Computed values

Crystal; Space group; Case; Theory; Remark; Volume [Å³ per atom]; expt.
Zn₄Sc₃Si₂; P6̄2m; -; PBEsol; -; 16.0; -
In₆Co; P4/mmm; +2% uniaxial strain along [100]; r2SCAN; -; 23.3; -
W₂NbS₃Te₃; Cm; +2.4% biaxial strain in the (100) plane; r2SCAN+D3(BJ); -; 23.2; -
Cd₅S₄Se; R3m; -; PBEsol; -; 25.5; -
NbMoRuPt; F-43m; -; vdW-DF3-opt1; -; 15.4; -
MoTa₅Si₄; P4/m; -; PBEsol; -; 15.3; -
Al₂Ni₂PtCu; Amm2; -1.6% uniaxial strain along [001]; PBEsol; -; 12.3; -
GeAsS₃; C2/m; -; LDA; -; 21.5; -
AuNb₃; P4/nmm; -; PET-OMat-S (machine-learned potential); -; 18.2; AuNb3 (Pm-3n): volume = 17.56 Å³/atom (diffraction)
ZrAg3S4; P-43m; -; LDA; -; 25.3; -
Ca₃SiO; Imma; -; SOGGA; -; 20.2; Ca3SiO (Pnma): volume = 20.98 Å³/atom (diffraction)
A15 V3Au; Pm-3n; -; MS-PBEl; -; 14.2; V3Au (Pm-3m): volume = 15.57 Å³/atom (diffraction)
In3PAs2; Imm2; -; PBEsol; -; 27.3; -
Cs4CdZnGe2; C2/m; +3% biaxial strain in the (001) plane; r2SCAN; -; 41.5; -
epsilon-NbN; P63/mmc; at 1.5 GPa; SCAN; -; 10.7; NbN (Fm-3m) at ambient pressure: volume = 10.52 Å³/atom (diffraction)
Pt₄Ti₂HfSb₄; C2; -; PET-OMat-S (machine-learned potential); -; 22.3; -
Fe₂UP₂; P4/nmm; +1.5% biaxial strain in the (001) plane; r2SCAN; doubtful; 14.3; -
C₁₀H₈N₂; P2₁/c; at 3 GPa; r2SCAN+D3(BJ); -; 8.6; C10H8N2 (P21/c) at ambient pressure: volume = 10.67 Å³/atom (100 K, diffraction)
Zn₂Au₃Nb; P4/mmm; -; LDA; -; 15.3; -
Ni₇RuSi₈; Cm; -; GFN1-xTB (tight binding); doubtful: it relaxed to a cell whose proportions differ from the given one's by over 8%; 14.1; -
AlGaY₄N₆; C2/m; -; r2SCAN; -; 12.9; -
WS₂; P6̄m2; at 4.5 GPa; LDA+SOC; -; 17.5; WS2 (R3m) at ambient pressure: volume = 17.74 Å³/atom (diffraction)
MgTe; P4₂/mnm; +1% uniaxial strain along [100]; PBEsol; -; 34.9; unstrained MgTe (P63mc): volume = 32.42 Å³/atom (diffraction)
AgRh₃La₂; R3̄m; -; r2SCAN; -; 19.4; -